YAlO3 (Imma), (001) biaxial strain, ε = +1% by HSE06@PBE => theoretical minimum direct energy gap 6.346 eV
MoS2, two-dimensional crystal by LDA => ionization potential 6.15 eV
NbSn3Se8 (P-6m2) by r2SCAN+D3(BJ) (remark: doubtful: it includes the strain energy of another functional's geometry) => enthalpy of formation -0.32 eV/atom
wolframite NiWO4, -3.6% axial strain along [001] at fixed cross-section by r2SCAN => net spin moment 0.33 μ_B/atom
MgCdTe2 (P-4m2) by r2SCAN+D3(BJ) => theoretical band gap E_g 2.08 eV
Al8P7As (Pmm2), +2% axial strain along [010] at fixed cross-section by PBE0@PBE => theoretical band gap E_g 2.83 eV
Na3PS4 (I-43m) by HSE06@PBE => theoretical minimum direct energy gap 3.342 eV [measured: Na3PS4 (P-421c): band gap = 4.05 eV (powder, UV-vis diffuse reflectance)]
TiS2 (P-3m1) by PBE+D3(BJ) => density of states at the Fermi level 0.174 states/eV per atom, Fermi-surface average of v_F 3.070 10⁵ m/s
Mg2GeSiO6 (Cc) by HSE06@PBE => theoretical minimum direct energy gap 5.703 eV
Ca2AlTaO6 (P4/mmm) by r2SCAN+D3(BJ) (remark: without LO-TO splitting) => highest optical phonon frequency at Γ 839 cm-1
PbNbO3 (Pm-3m) by AM05 => theoretical band gap E_g 0.00 eV
NiZnSn2O6 (R3) by PBE+U => volume per atom 11.7 A^3/atom
TaNbO5 (P2/m), -2.25% uniaxial deformation along [010] by PBEsol => distance from oxygen to the furthest atom in its first coordination sphere 1.918 Å, mean transverse normal strain -0.623 %
Cs2CrCl4 (I4/mmm), (001) in-plane biaxial strain of +2%, no out-of-plane cell relaxation by PBEsol => net spin moment 0.57 μ_B/atom
Li2Sc2SiGe3O12 (P1) by MACE-MPA-0 (machine-learned potential) (remark: without LO-TO splitting) => highest optical phonon frequency at Γ 929 cm-1
NiCl2 (Fm-3m) by rev-vdW-DF2 (remark: doubtful) => DOS near E_F (about ±0.2 eV) 0.788 states/eV per atom, electron spin polarization in an energy window around E_F -98.86 %